DFT results

## tetragonal SnGeSi4 (space group I-4m2), (001) in-plane biaxial strain of -0.75%
MS2 results
strain energy: 1.381 meV atom⁻¹
average in-plane stress (tensile positive): -1.227 GPa

## hcp Ca
WC results
density of states within about 0.4 eV of the Fermi energy: 1.472 states/eV per atom

## tetragonal AlPd2 (space group I4/mmm), using the AlAu2 cell parameters
DFT (LDA) results
density of states within about 0.2 eV of the Fermi energy: 0.447 states/eV per atom
Fermi velocity averaged over the Fermi surface: 6.942 10⁵ m/s

## TaW3Mo4 (space group Pmmm), +0.75% biaxial strain in the (100) plane
DFT-r2SCAN results
a-axis lattice constant: 3.165 Å
b: 4.515 Å
c lattice constant: 9.036 Å
theoretical density: 14.35 g/cm3
⟨dNN⟩: 2.741 Å
d_min(W–first shell): 2.722 Å

## rhombohedral MgCd3HgSe5 (space group R3m)
DFT-HSE06 results
calculated bandgap: 1.10 eV

## VZr2TiN4 (space group Cmmm)
MACE-MPA-0 (machine-learned potential) results
enthalpy of formation: -1.48 eV/atom

## tetragonal MnMo3Co4 (space group I4/mmm)
DFT-PBEsol results
density of states within about 0.4 eV of the Fermi energy: 0.898 states/eV per atom
spin polarization around the Fermi energy: 6.38 %
G_Hill: 137.3 GPa
isotropic Young's modulus in the Voigt–Reuss–Hill (VRH) scheme: 352.0 GPa
highest phonon frequency at q = 0 for the cell used in the calculation: 284.3 1/cm
highest spin magnetic moment among all atomic sites: 1.494 μ_B

## monoclinic In2GaAl2N5 (space group Cm)
DFT-r2SCAN results
low-frequency dielectric constant: 10.2

## monoclinic Hf2SnS4TeSe (space group Cm)
r²SCAN+D3(BJ) results
enthalpy of formation: -1.25 eV/atom

## Sc3CuGa5 (space group P-62m)
r²SCAN+D3(BJ) results
density of states within about 0.2 eV of the Fermi energy: 0.409 states/eV per atom

## cubic Be3ZnSe4 (space group P-43m), under an applied pressure of 10 GPa
DFT-PBEsol results
mean atomic volume: 16.3 Å^3/atom

## monoclinic Ga2In2As2PSb (space group P2)
DFT (LDA) results
remark: without LO-TO splitting
highest-frequency Γ mode without LO–TO splitting: 315 1/cm

## tetragonal ordered Mg0.5Cd0.5Se (space group P-4m2), (001) in-plane biaxial strain of -2.4%
DFT-r2SCAN results
mean atomic volume: 27.1 Å^3/atom

## orthorhombic ordered Mo0.4W0.6C (space group Amm2), using the Ta2W3C5 cell parameters
DFT-r2SCAN results
intrinsic resistivity at 300 K: 13.8 μΩ-cm

## V5Al (space group Cmmm)
SevenNet-l3i5 (machine-learned potential) results
lowest Γ-point phonon frequency excluding acoustic modes (imaginary reported as negative): 123.0 1/cm

## KInO2 (space group Pna21)
DFT-PBEsol results
low-frequency dielectric constant: 9.1

## cubic HfTi3Rh4As4 (space group P-43m)
PET-OMAD-S (machine-learned potential) results
bulk modulus K: 158 GPa

## cubic ScZrIr2 (space group Fm-3m)
DFT-r2SCAN results
mean atomic volume: 17.4 Å^3/atom

## rhombohedral HgCd4SeTe4 (space group R3m)
r²SCAN50 results
calculated bandgap: 3.01 eV

## monoclinic CdHg5Se2Te4 (space group Cm), under an applied pressure of 1 GPa
DFT-r2SCAN results
mean atomic volume: 32.6 Å^3/atom

## monoclinic ordered HfS0.5Se1.5 (space group C2/m)
rVV10 results
enthalpy of formation: -1.38 eV/atom

## tetragonal Zr3Au2Ga (space group P4/mmm)
HSE03+SOC results
density of states within about 0.2 eV of the Fermi energy: 0.693 states/eV per atom

## CaMg3O2S2 (space group C2)
DFT-r2SCAN results
average Ca-site bond length (2 nearest neighbors): 2.296 Å

## tetragonal Bi2OS2 (space group P4/nmm), (001) in-plane biaxial strain of +2%
DSH+SOC results
calculated direct gap Eg,dir: 0.672 eV
expt.: unstrained Bi2OS2 (tetragonal layered, CeOBiS2 type, P4/nmm): band gap 0.99 eV (powder, diffuse reflectance)

## trigonal Mg4SiGeO8 (space group P3m1)
HLE17 results
hole effective mass mh* harmonically averaged over directions: 3.729 m_e

## tetragonal HfTiMnPt (space group P4mm)
PET-OMat-S (machine-learned potential) results
elastic constant C44: 51.22 GPa
polycrystalline Poisson's ratio ν (Hill average): 0.350
longitudinal wave velocity of the polycrystalline aggregate: 4.434 km s⁻¹
polycrystalline transverse sound velocity: 2.131 km s⁻¹
elastic-constant Debye temperature TD: 284.4 K

## rhombohedral MgLa2SnO6 (space group R-3), ε_[0001] = +1.6%, uniaxial
DFT-HSE06 results
calculated bandgap: 5.98 eV

## triclinic Zn3CdSSe2Te (space group P1)
DFT-r2SCAN results
a-axis lattice constant: 5.831 Å
b: 5.837 Å
c lattice constant: 7.085 Å
theoretical density: 5.269 g/cm3
⟨dNN⟩: 2.444 Å
d_min(Zn–first shell): 2.353 Å

## ZrNbN2 (space group Pmmn)
DFT (LDA) results
enthalpy of formation: -1.82 eV/atom

## Rb2LaBiTe3S (space group Pm)
PET-OMAD-S (machine-learned potential) results
G_Hill: 12.92 GPa
isotropic Young's modulus in the Voigt–Reuss–Hill (VRH) scheme: 33.20 GPa
highest phonon frequency at q = 0 for the cell used in the calculation: 200.7 1/cm
formation energy referenced to the P2/m phases of Rb2LaBiTe4 and Rb2LaBiS4: -10.50 meV atom⁻¹
polycrystalline Poisson's ratio ν (Hill average): 0.285
longitudinal wave velocity of the polycrystalline aggregate: 2.842 km s⁻¹

## rhombohedral Ti4BN3 (space group R-3m)
DFT-r2SCAN results
density of states within about 0.2 eV of the Fermi energy: 0.316 states/eV per atom

## trigonal Hg3SnS2Te2 (space group P3m1), under an applied pressure of 6 GPa
vdW-DF3-opt2 results
mean atomic volume: 28.3 Å^3/atom